How well do first-principles methods describe C12H16AgBF4N4O2 (P-4)?

Volume. Experiment gives 11.48 Å³/atom (293 K, diffraction). Calculations give 10.11 Å³/atom with r²SCAN+rVV10.